Simulation summary

| formula | space group | method | volume [Å³/atom] | observed |
|---|---|---|---|---|
| MgNi₄Ga₈ | I4/mmm, tetragonal | r2SCAN | 13.9 | - |
| ScVPd₆ | P4/mmm, tetragonal | r2SCAN | 15.1 | - |
| cubic SRO | Pm3̄m, cubic | r2SCAN | 12.2 | SrRuO3 (Pnma): volume = 12.08 Å³/atom (diffraction) |
| CsNH₂SO₃ (cesium sulfamate) | P2₁/c, monoclinic | r2SCAN | 14.8 | volume = 14.83 Å³/atom (298 K, diffraction) |
| Li₆CaCeO₆ | P3̄1c, trigonal | r2SCAN | 11.1 | - |
| La₅Sc₃ | Cmmm, orthorhombic | r2SCAN | 32.1 | - |
| Sr₃MgIn₂ | Cmmm, orthorhombic | r2SCAN | 34.3 | - |
| La₅Si₃C | P6₃/mcm, hexagonal | r2SCAN | 27.1 | - |